DFT results

According to PBEsol, ordered Ta₀.₅Nb₀.₅N (#38) has a volume of 10.4 A^3/atom.
At the GFN1-xTB (tight binding) level, α-Ga2O3 (R-3c) (+4.5% uniaxial strain along [1-100]) shows a volume of 10.6 A^3/atom. Measurements on unstrained Ga2O3 (C2/m) find a volume of 10.44 Å³/atom (273 K, diffraction).
According to HSE06, Cu₂Ni₃Ge (#65) has a volume of 11.4 A^3/atom.
According to r2SCAN, IrRuMoO₆ (#156) has a volume of 9.7 A^3/atom.